DFT results

1. τ-boride Ti$_{3}$Co$_{20}$B$_{6}$, neutral interstitial Co, 29-atom simulation cell: DFT-PBE density of states within about 0.4 eV of the Fermi energy 1.052 states/eV per atom, spin polarization ratio near the Fermi energy -50.88 %, maximum spin magnetic moment on a single atom 1.651 Bohr magnetons
2. InGa$_{2}$AlO$_{6}$ [R3, no. 146], Sn dopant on an In site, 1/4 substitution: DFT (LDA) energy of substitution 1.5 eV
3. ZrSnS$_{2}$Te$_{2}$ [P3m1, no. 156], Ta dopant on a Zr site, 1/4 substitution: PBE+D3(BJ) energy of substitution 2.1 eV
4. Ba$_{2}$ZrHfO$_{6}$ [P4/mmm, no. 123], Cl dopant on an O site (next to 1 Hf and 1 Zr), Cl doping level: 16.7%: HSE03 calculated maximum gap around the Fermi energy 3.057 eV, calculated E$_{LUMO}$ − E$_{HOMO}$ 0.000 eV
5. ordered Ge$_{0.4}$Si$_{0.6}$ [P-1, no. 2], Al dopant on a Si site (next to 3 Ge and 1 Si), 1/18 substitution: DFT-r2SCAN (remark: doubtful: it includes the strain energy of another functional's geometry) energy of substitution 0.4 eV
6. LaCu$_{2}$Ge$_{2}$(100) slab [I4/mmm, no. 139], d$_{slab}$ = 6.4 Å: DFT-r2SCAN density of states within about 0.2 eV of the Fermi energy 0.518 states/eV per atom
7. La2GaAl2As [Imm2], (010) surface, 6.5 Å film: DFT-PBEsol density of states within about 0.2 eV of the Fermi energy 0.621 states/eV per atom
8. C54 titanium digermanide(100) slab, d$_{slab}$ = 7.5 Å: DFT-PBEsol surface formation energy 1.8 J/m^2
9. tetragonal iron hemiboride(101) slab, d$_{slab}$ = 8.0 Å: DFT (LDA) magnetic moment 1.2 μB per atom
10. Fe$_{3}$Co$_{4}$ [I4mm, no. 107], Pd dopant on a Co site (site 3 of 4), Pd doping level: 5%: DFT-PBEsol a-axis length 2.796 Å, c-axis length 19.68 Å, average bond length at the dopant site (8 nearest neighbors) 2.525 Å, relative change in volume per atom 1.357 %
11. ordered Ge$_{0.25}$Si$_{0.75}$O$_{2}$ [C2/m, no. 12], N dopant on an O site (site 2 of 3), N doping level: 12.5%: DFT-PBEsol a-axis length 8.545 Å, b-axis lattice constant 5.512 Å, c-axis length 4.267 Å, average bond length at the dopant site (3 nearest neighbors) 1.838 Å, relative change in volume per atom 1.663 %
12. Ti$_{2}$BSn [P6$_{3}$/mmc, no. 194], neutral Ti-site vacancy, 32-atom simulation cell: SCAN density of states within about 0.4 eV of the Fermi energy 0.485 states/eV per atom
13. Ga4PAs3 [Amm2], neutral P-on-Ga antisite (next to 4 As), under -1.5% of biaxial strain in the (001) plane, 48-atom cell, from the pure elements: DFT-PBEsol (remark: doubtful) E$_{form}$ 2.4 eV
14. ordered Ga$_{0.5}$Al$_{0.5}$P(010) slab [Pmc2$_{1}$, no. 26], d$_{slab}$ = 13.3 Å: PBE+D3 IP 5.4 eV
15. NiCuAl [I4mm]: DFT-r2SCAN (remark: doubtful: it includes the strain energy of another functional's geometry) formation energy per atom -0.3 eV/atom
16. Be4CuZn [F-43m], neutral Cu vacancy, 48-atom cell: PBE+D3 density of states within about 0.4 eV of the Fermi energy 0.160 states/eV per atom
17. WIrO$_{4}$ [I4$_{1}$md, no. 109], neutral W-site vacancy, 24-atom simulation cell: r2SCAN+SOC density of states within about 0.4 eV of the Fermi energy 0.343 states/eV per atom
18. ordered PbS$_{0.8}$Se$_{0.2}$ [Immm, no. 71]: DFT-PBEsol formation energy per atom -0.6 eV/atom
19. yellow thallium monoiodide: rev-vdW-DF2 a-axis length 4.588 Å, b-axis lattice constant 12.95 Å, c-axis length 5.258 Å, mass density 7.044 g cm⁻³, average distance from each atom to its closest neighbor 3.344 Å, mean interlayer distance 6.476 Å; vs experiment: a = 4.582, b = 12.92, c = 5.251 Å (diffraction, on the paper's own axes), density 7.09 g/cm³ (specific gravity)
20. ordered MoSe$_{0.5}$S$_{1.5}$ [Cm, no. 8], isolated sheet, 1 ML: PET-OMat-S+D3(BJ) (machine-learned potential) cleavage energy E$_{cl}$ 0.5 J/m^2
21. GaAlB$_{4}$N$_{6}$ [P3m1, no. 156]: DFT (LDA) calculated maximum gap around the Fermi energy 3.017 eV, calculated E$_{LUMO}$ − E$_{HOMO}$ 3.017 eV
22. ScBi2SbTe6, Cd substituting for Bi (site 2 of 2) in a sheet, 1 in 4: WC (remark: doubtful) vacuum work function 5.1 eV
23. Mo4SSe7 [P3m1]: PBE+D3(BJ) a-axis length 3.259 Å, c-axis length 25.25 Å
24. α-germanium(II) telluride [R3m, no. 160]: DFT-PBEsol second-order elastic constant C$_{44}$ 42.55 GPa, Hill-averaged Poisson ratio 0.185, longitudinal sound velocity v$_{l}$ (polycrystalline) 3.713 km/s, polycrystalline shear wave velocity 2.308 km/s, Debye temperature (elastic) 255.0 K; vs experiment: Poisson's ratio 0.25 (rhombohedral, ceramic, 300 K, derived from ultrasonic sound velocities), longitudinal speed of sound 3.3 km/s (polycrystal, resonant ultrasound spectroscopy), transverse speed of sound 1.74 km/s (polycrystal, 300 K, resonant ultrasound), Debye temperature 205 K (trigonal, distorted NaCl, calorimetric, 3-D Debye fit to heat capacity, 50 K to room temperature)
25. K2TiF6 [P-3m1], Ca substituting for K, 1 in 6: RPBE total spin moment m$_{s}$ of the cell 0.999 Bohr magnetons, maximum spin magnetic moment on a single atom 0.313 Bohr magnetons
26. fluorite-type nickel disilicide(111) slab, d$_{slab}$ = 12.6 Å: DFT-r2SCAN density of states within about 0.2 eV of the Fermi energy 0.292 states/eV per atom
27. YScAl$_{3}$N$_{5}$ [Imm2, no. 44]: DFT-PBEsol V/N 10 Å^3/atom
28. ordered W$_{0.5}$Mo$_{0.5}$Si$_{2}$(100) slab [C2/m, no. 12], d$_{slab}$ = 15.7 Å: optB88-vdW vacuum work function 4.7 eV
29. SrCd$_{2}$Sb$_{2}$ [P-3m1, no. 164]: PET-MAD-S 1.6 (machine-learned potential) formation energy per atom -0.7 eV/atom
30. MgSiO$_{3}$ (magnesium metasilicate), thin (100)-oriented layer, approximately 10 Å thick, indexed in the ordered unit cell, with Sn on the outermost Si sites: DFT-PBEsol E$_{vac}$ − E$_{CBM}$ 4.1 eV
31. TaNi$_{3}$ [Pmmn, no. 59]: DFT-PBE a-axis length 4.251 Å, b-axis lattice constant 5.115 Å, c-axis length 4.551 Å, mass density 11.98 g cm⁻³, average distance from each atom to its closest neighbor 2.536 Å, closest atom–atom distance 2.528 Å; vs experiment: a = 4.25, b = 5.114, c = 4.542 Å (diffraction, on the paper's own axes)
32. Ti$_{2}$Pt$_{2}$SiGe [P-4m2, no. 115], neutral antisite Pt on the Ge sublattice, 24-atom supercell, referenced to the pure elements: DFT (LDA) E$_{form}$ 2.5 eV